DFT results

Task: estimate the r2SCAN result for CdZn3Hg2S5Se (space group Cm).
Answer: heat of formation -0.7 eV per atom

In the lab, Co2MnGa (Fm-3m) shows a highest zone-centre phonon of 260 cm⁻¹ (film, room-temperature infrared reflectance and transmittance).
Task: estimate the PET-OMat-S (machine-learned potential) result for L21 Co2MnGa (remark: without LO-TO splitting).
Answer: top zone-centre optical mode 260 cm^-1

Q: What does rev-vdW-DF2 give for orthorhombic AsH (space group Ama2, #40) (remark: doubtful: it relaxed to a cell whose proportions differ from the given one's by over 8%; without LO-TO splitting)?
A: The top zone-centre optical mode is 2039 cm^-1.

Q: What does PBEsol give for monoclinic PbZn4Te2Se3 (space group Cm, #8) (remark: without LO-TO splitting)?
A: The top zone-centre optical mode is 221 cm^-1.

Task: estimate the SevenNet-0 (machine-learned potential) result for orthorhombic IrAsTe (space group Pmn21, #31).
Answer: average volume per atom 21 Å3/atom

Q: What does HSE06 give for orthorhombic HfSi2GeO8 (space group Cmm2, #35)?
A: The calculated band-gap energy is 4.6 eV.

Q: What does PBEsol give for trigonal Al6P3As2Sb (space group P3m1, #156)?
A: The average volume per atom is 23 Å3/atom.

Q: What does HSE06 give for cubic Zr7In (space group Fm-3m, #225)?
A: The mean density of states in a window of roughly ±0.2 eV centred on E_F is 1.009 states/eV per atom.

Task: estimate the LDA result for orthorhombic NbVB2 (space group Pmc21, #26).
Answer: average volume per atom 10 Å3/atom

Task: estimate the SevenNet-0 (machine-learned potential) result for ScInW2N6 (space group Pm) (-3% biaxial strain in the (100) plane, other dimensions held).
Answer: ΔE vs. the undeformed cell 15.16 meV per atom and average in-plane stress (tensile positive) -6.038 GPa

Task: estimate the MACE-MPA-0 (machine-learned potential) result for rhombohedral Mg2Zn5S7 (space group R3m, #160).
Answer: frequency of the lowest Γ-point optical mode (negative values denote imaginary frequencies) 30.71 cm^-1

Task: estimate the rVV10 result for CoI3 (space group R-3) (remark: without LO-TO splitting).
Answer: top zone-centre optical mode 225 cm^-1

Q: What does SevenNet-l3i5 (machine-learned potential) give for cubic Na3SeF (space group Pm-3m, #221)?
A: The heat of formation is -1.7 eV per atom.

When unstrained PtS2 (P-3m1) is measured, the volume is 18.26 Å³/atom (diffraction).
Task: estimate the LDA result for 1T-platinum disulfide (space group P-3m1, #164) (+3% isotropic strain within the (10-10) plane).
Answer: average volume per atom 17 Å3/atom

Task: estimate the r2SCAN+D3(BJ)-ATM result for CuMg2AlS4 (space group I-42m).
Answer: direction-averaged optical dielectric constant 4.753, long-wavelength index of refraction (isotropic average) 2.180 and refractive index difference n_e − n_o -0.069

Task: estimate the HSE06 result for SrAuSi (space group P-6m2).
Answer: Θ_D (elastic) 238.2 K